Computed values

- CdZr (P4/nmm): r2SCAN+SOC heat of formation -0.14 eV atom⁻¹
- Pt2Se3Te3Ti (P3m1), neutral V(Pt) (next to 3 Se and 3 Te), calculated in a cell of 36 atoms: r2SCAN+D3(BJ)-ATM spin polarization P close to the Fermi level 22.36 %, total spin moment per cell 0.952 μB
- Mn2Rh6B (Fm-3m), (111) surface, 8.9 Å film: PBEsol electron work function 5.07 eV
- VCr3 (P4/mmm), neutral Cr vacancy (next to 8 Cr), 32-atom cell, Cr-rich: HSE06 (remark: doubtful: it includes the strain energy of another functional's geometry) ΔE_f 3.46 eV
- AlN (Fm-3m): r2SCAN compression modulus 279 GPa; vs experiment: bulk modulus 295 GPa (powder, diamond anvil cell equation of state)
- Sc2PdAg (P4/mmm), (110) surface, 9.4 Å film: r2SCAN+D3(BJ)-ATM electron work function 3.48 eV
- alpha-ZrI2 (P21/m), sheet, 4 layers: rVV10 (remark: doubtful: the gap is so narrow that the bands may be inverted) average electron effective mass 0.69 m0
- Ge2Pd3SiTi3 (P-62m): mBEEF volume 14.9 A^3/atom
- AuC2Cs(110) (P4/mmm), d_slab = 13.4 Å: HSE06 calculated direct band gap 2.739 eV
- ordered Hf0.25Zr0.75TiPd (I4mm): PET-OMat-S (machine-learned potential) compression modulus 126 GPa
- NbRu2Zr (P4/mmm), neutral Nb(Ru), 32-atom simulation cell, with respect to the elemental phases: LDA (remark: doubtful: it includes the strain energy of another functional's geometry) ΔE_f -0.25 eV
- Y4Ag3Zn (P4/mmm), (110) surface, 5.0 Å film: PBEsol γ_surf 1.16 J/m2
- Au3CuNi2Sn6 (P-3m1), neutral Cu(Sn) (site 2 of 3), 36-atom simulation cell, with respect to the elemental phases: HSE06 (remark: doubtful: it includes the strain energy of another functional's geometry) ΔE_f 1.18 eV
- Ca2Cu4Ge3Zn (P-4m2), neutral V(Cu) (site 2 of 3), calculated in a cell of 30 atoms: PBEsol average outward displacement of the defect's nearest neighbors -0.117 Å, largest atomic shift in the host crystal 0.152 Å
- In4Pt(101) (P4/nbm), d_slab = 8.5 Å: r2SCAN electron work function 4.26 eV
- ordered PdIn0.75Al0.25(110) (P4/mmm), d_slab = 6.6 Å: PBEsol γ_surf 1.07 J/m2